Calculated properties

Task: estimate the PBEsol result for Hf3ZrC2N2 [Pmm2].
Answer: ρ(300 K) 11.0 uOhm cm

Q: What does PBEsol give for Ti₂CGe MAX phase ((101̄0) in-plane biaxial strain of +1.5%)?
A: The ρ(300 K) is 17.4 uOhm cm.
Measurements on unstrained Ti2CGe (211 MAX phase, P63/mmc) find a resistivity of 30 μΩ cm (300 K).

Q: What does PBEsol give for trigonal Zn₂Ag₂MgSr [P3̄m1]?
A: The ρ(300 K) is 10.1 uOhm cm.

Task: estimate the r2SCAN result for orthorhombic V₄C₃O [Cmmm].
Answer: ρ(300 K) 34.7 uOhm cm

Q: What does r2SCAN give for tetragonal Pt₂Ru [I4/mmm]?
A: The ρ(300 K) is 11.1 uOhm cm.

Task: estimate the PBEsol result for tetragonal W₂SiP [P4mm].
Answer: ρ(300 K) 12.0 uOhm cm

Task: estimate the r2SCAN result for monoclinic VTi₃C₂Si₂ [Pm].
Answer: ρ(300 K) 37.3 uOhm cm

Q: What does PBEsol give for monoclinic tungsten diphosphide [C2/m] ([100], [010] shear strain component = +1.8%)?
A: The ρ(300 K) is 45.4 uOhm cm.

Task: estimate the r2SCAN result for YRhInGa4 [P4/mmm].
Answer: ρ(300 K) 14.9 uOhm cm

Q: What does r2SCAN give for trigonal CuZnLaCa [P3m1]?
A: The ρ(300 K) is 79.3 uOhm cm.

Q: What does PBEsol give for 211 MAX phase vanadium aluminum carbide ((101̄0) in-plane biaxial strain of -0.5%)?
A: The ρ(300 K) is 15.7 uOhm cm.
Experiment gives unstrained V2AlC (P63/mmc) a resistivity of 25 μΩ cm (300 K).

Q: What does PBEsol give for tetragonal CdZr₄ [I4/mmm]?
A: The ρ(300 K) is 56.0 uOhm cm.

Q: What does PBEsol give for CaAuSi [Pmma]?
A: The ρ(300 K) is 18.3 uOhm cm.

Q: What does r2SCAN give for tetragonal Ta₂VB₂ [P4/mbm]?
A: The ρ(300 K) is 9.6 uOhm cm.

Task: estimate the PBEsol result for orthorhombic Al₂PtIr [Cmme] (constrained to the IrCuAl₂ lattice).
Answer: ρ(300 K) 20.9 uOhm cm

Q: What does PBEsol give for orthorhombic NbWSiGe [Pmm2]?
A: The ρ(300 K) is 27.2 uOhm cm.